Calculated properties

K2Nb3VO11 in P1, triclinic
functional: r²SCAN
net magnetization: 0.00 μ_B/atom

Cs2SiAs2 in Ibam, orthorhombic
functional: r²SCAN
net magnetization: 0.00 μ_B/atom

BaMnTaN3 in Fddd, orthorhombic
functional: r²SCAN
ΔH_f: -1.11 eV/atom

BC6N in Cc, monoclinic, nonmagnetic calculation
functional: r²SCAN
ΔH_f: -0.30 eV/atom

TaSbAs in C2/m, monoclinic
functional: r²SCAN
volume per atom: 20.6 Å^3/atom

cerium orthovanadate (CeVO4) in C2/m, monoclinic
functional: r²SCAN
remark: the magnetic order is undecided
net magnetization: 0.17 μ_B/atom

orthoferrite TbFeO3
functional: r²SCAN
volume per atom: 11.3 Å^3/atom
experimental value: volume 11.39 Å³/atom (diffraction)

LiIr2B in P4/mmm, tetragonal, along: 0 0 1
functional: r²SCAN
ideal tensile strength in the [001] direction: 14.8 GPa
critical strain at the ideal tensile strength: 16 %

YZrAsS5 in P2_1, monoclinic
functional: r2SCAN+rVV10
crystal density: 4.23 g/cc
energy above the convex hull of competing phases: 60 meV per atom
energy of cohesion: 5.05 eV/atom

LaTiSbS6 in Cmc21
functional: r2SCAN+rVV10
crystal density: 4.03 g/cc
energy above the convex hull of competing phases: 133 meV per atom
energy of cohesion: 4.57 eV/atom

La2FeTe4 in P2_1/m, monoclinic
functional: r2SCAN+rVV10
volume per atom: 29.2 Å^3/atom

Sc2GaB2 in C2/m, monoclinic
functional: r²SCAN
crystal density: 4.28 g/cc
energy above the convex hull of competing phases: 68 meV per atom
energy of cohesion: 5.40 eV/atom
DOS at the Fermi level: 0.45 per eV per atom

Ti2MnIr in Pm
functional: r2SCAN+DMFT at 600 K with a fixed double counting, paramagnetic
paramagnetic DMFT band gap: 0.0 eV
largest single-axis instantaneous local moment from dynamical mean-field theory: 2.56 Bohr magnetons
DMFT persistent local moment: 1.72 Bohr magnetons

Rb2(NH2)Cl in P21/m
functional: r2SCAN+rVV10
volume per atom: 19.5 Å^3/atom

HfAl2Si in I-4m2, tetragonal
functional: the learned potential PET-MAD, at its own relaxed structure and not DFT's
MLIP-relaxed volume: 16.12 Å^3/atom
formation energy from a machine learning potential at its own optimized geometries: -0.387 eV/atom
ΔE_MLIP vs. competing phases (all phases MLIP-relaxed): 46 meV per atom

Rb3IrO4 in I4/mmm, tetragonal
functional: r²SCAN
volume per atom: 19.8 Å^3/atom

MnIrGa in P63/mmc, (21-30) surface
functional: r²SCAN
specific surface energy: 1.70 J m-2

PdSe2O7 in I4/m, tetragonal
functional: vdW-DF-cx
volume per atom: 16.8 Å^3/atom

Bi2NiSiS6 in Pnma, orthorhombic
functional: r2SCAN+rVV10
volume per atom: 24.2 Å^3/atom

Ba6In4NOClF24 in Pm, monoclinic, start: r²SCAN
functional: derived from DFT (r2SCAN)
energy gap E_g of the r²SCAN calculation used as input to G₀W₀: 1.03 eV

palladium(II) sulfate (PdSO4) in C2/c, monoclinic
functional: HSE06
calculated band gap: 3.15 eV

phosphorus(V) nitride (P3N5) in P2_1/c, monoclinic
functional: HSE06
calculated band gap: 4.47 eV
experimental value: P3N5 (amorphous): optical gap 5.1 eV (film, approximate value)

Ti3Nb2Mn5 in R-3m
functional: r²SCAN
net magnetization: 0.20 μ_B/atom

SrB4O7 in Pmn21
functional: G0W0 with the Bethe-Salpeter equation (from r2SCAN)
lowest direct excitonic transition energy from G₀W₀ and the Bethe–Salpeter equation: 9.98 eV
calculated binding energy of the exciton associated with the optical gap: 1.22 eV

ScHfC2N5 in P-1, triclinic
functional: HSE06+D3
calculated band gap: 2.76 eV

low-temperature phase MnBi in P63/mmc
functional: r²SCAN
net magnetization: 1.97 μ_B/atom
experimental value: saturation moment per atom 1.98 μB (low-temperature phase)

BaSn2S2 in P-3m1, trigonal
functional: r2SCAN+rVV10
net magnetization: 0.00 μ_B/atom

Ge5Te3 in R3m
functional: r2SCAN+rVV10
ΔH_f: 0.04 eV/atom

Mg2WSe5 in P21/c
functional: r2SCAN+rVV10
crystal density: 5.70 g/cc
energy above the convex hull of competing phases: 83 meV per atom
energy of cohesion: 4.08 eV/atom

La2TiAu4O2 in P4/mmm, tetragonal
functional: r²SCAN
remark: the magnetic order is undecided
net magnetization: 0.00 μ_B/atom

InSnSiN3 in P6_3, hexagonal
functional: r2SCAN+rVV10
crystal density: 5.47 g/cc
energy above the convex hull of competing phases: 219 meV per atom
energy of cohesion: 4.58 eV/atom

antimony arsenide (SbAs) in R-3m, rhombohedral
functional: r2SCAN+rVV10
modulus of rigidity (G): 30 GPa
elastic modulus (E): 74 GPa